DFT results

Task: estimate the PBE0@PBE result for ordered Sn₀.₁₂₅Ge₀.₈₇₅O [Cm, monoclinic].
Answer: calculated electronic band gap 2.59 eV

Q: What does GW (G₀W₀@PBE) give for cubic BaCl2 [Fm-3m]?
A: The calculated electronic band gap is 7.87 eV.

Q: What does HSE06@PBE give for ordered AlSe₀.₇₅S₀.₂₅ [P3m1, trigonal]?
A: The calculated electronic band gap is 1.86 eV.

Task: estimate the PBEsol result for SnGeSi₂O₈ [Pmmm, orthorhombic] (+2.4% uniaxial strain along [010]).
Answer: calculated electronic band gap 2.15 eV

Task: estimate the HSE06@PBE result for InAlBN₃ [P3m1, trigonal].
Answer: calculated electronic band gap 1.98 eV

Q: What does rev-vdW-DF2 give for ordered W₀.₅Mo₀.₅S₂ [P6̄m2, hexagonal]?
A: The calculated electronic band gap is 0.77 eV.
Measurements on W0.5Mo0.5S2 (alloy, P63/mmc) find a band gap of 1.4 eV (photoluminescence at ambient conditions).

Q: What does r²SCAN0 give for CdF₂ (cadmium fluoride) [P3₁21, trigonal]?
A: The calculated electronic band gap is 5.63 eV.
In the lab, CdF2 (Fm-3m) shows a band gap of 8.0 eV (approximate).

Task: estimate the r2SCAN result for wurtzite HgS (-2.4% uniaxial strain along [11-20]).
Answer: calculated electronic band gap 0.00 eV
Experiment gives unstrained HgS (α (trigonal)) a band gap of 2.0 eV.